Task: estimate the PBEsol result for the (100) surface plane of Ga3Fe (space group P42/mnm) (slab thickness = 15.4 Å) (remark: doubtful).
Answer: work function φ 4.26 eV

Task: estimate the PBE result for the (100) surface plane of AlPdTiAs (space group Pmn21) (slab thickness = 3.6 Å).
Answer: work function φ 4.19 eV

Task: estimate the r²SCAN result for the (100) surface of orthorhombic OsB2 (space group Pmmn) (8.7 Å film).
Answer: work function φ 5.05 eV

Q: What does optB86b-vdW give for a sheet of 1T-VTe2 (space group P-3m1) (3 layers)?
A: The work function φ is 4.80 eV.
In the lab, VTe2 (P-3m1) shows a work function of 4.7 eV (film, 1 layer, (001) face, 300 K, synchrotron photoemission).

Task: estimate the PBE result for the (100) surface plane of RuMoGe2 (space group P21) (slab thickness = 4.9 Å).
Answer: work function φ 4.15 eV

Task: estimate the PBEsol result for the (010) surface of Pd2SiGe (space group Pmc21) (18.5 Å film).
Answer: work function φ 4.37 eV

Task: estimate the PBEsol result for a neutral missing hafnium atom in a sheet of HfSe2 (36-atom supercell).
Answer: work function φ 5.98 eV

Task: estimate the PBEsol result for the (10-10) surface plane of YMg2 Laves phase (slab thickness = 10.4 Å).
Answer: work function φ 3.42 eV

Q: What does PBEsol give for the (110) surface plane of NbTiSi4 (space group F222) (slab thickness = 6.2 Å)?
A: The work function φ is 4.23 eV.

Task: estimate the PBE result for the (10-10) surface plane of ZrHfN2 (space group R-3m) (slab thickness = 3.7 Å).
Answer: work function φ 2.84 eV

Q: What does PBE give for the (100) surface plane of orthorhombic Ni2Si (slab thickness = 5.0 Å)?
A: The work function φ is 4.78 eV.
In the lab, Ni2Si (Pnma) shows a work function of 4.9 eV.

Q: What does PBE give for the (100) surface plane of PdPtW (space group Imm2) (slab thickness = 4.1 Å)?
A: The work function φ is 4.87 eV.

Q: What does r²SCAN give for the (010) surface of TaNbP2 (space group Pmm2) (8.3 Å film)?
A: The work function φ is 4.70 eV.

Q: What does r²SCAN give for the (010) surface of PdNiSi2 (space group Pmc21) (17.5 Å film)?
A: The work function φ is 4.30 eV.

Q: What does LDA give for a 2D sheet of NiPtS2 (space group R3m) (1 ML) (remark: doubtful)?
A: The work function φ is 5.42 eV.

Task: estimate the PBEsol result for the (100) surface of C49 TiSi2 (space group Cmcm) (3.5 Å film).
Answer: work function φ 4.44 eV
Experiment gives TiSi2 (Fddd) a work function of 3.95 eV.

Task: estimate the PBEsol result for the (001) surface plane of Ti2WNbO8 (space group Immm) (slab thickness = 3.4 Å).
Answer: work function φ 4.84 eV

Task: estimate the PBE result for the (110) surface plane of WAs2 (space group C2/m) (slab thickness = 12.4 Å).
Answer: work function φ 4.77 eV

Task: estimate the PBE result for the (11-20) surface plane of Al2CS (space group R3m) (slab thickness = 8.5 Å).
Answer: work function φ 3.84 eV

Q: What does PBE give for the (110) surface plane of NiCo2Mn (space group Pmm2) (slab thickness = 6.1 Å)?
A: The work function φ is 4.73 eV.

Task: estimate the PBE+D3(BJ) result for the (0001) surface plane of rhombohedral Sb (space group R-3m) (slab thickness = 14.7 Å).
Answer: work function φ 4.18 eV
In experiments on Sb (R-3m), the work function is 4.55 eV (polycrystal, preferred literature value).

Task: estimate the RPBE result for the (0001) surface plane of C40 NbSi2 (space group P6422) (slab thickness = 11.0 Å).
Answer: work function φ 3.96 eV
Measurements on NbSi2 (P6222) find a work function of 4.19 eV (298 K).

Task: estimate the r²SCAN result for the (100) surface plane of NiCoVSi6 (space group I4mm) (slab thickness = 3.6 Å).
Answer: work function φ 4.59 eV

Q: What does PBE+D3(BJ) give for a 2D sheet of NbSe2 (space group R-3m) (3-layer stack)?
A: The work function φ is 4.98 eV.
Experiment gives NbSe2 (P63/mmc) a work function of 5.9 eV.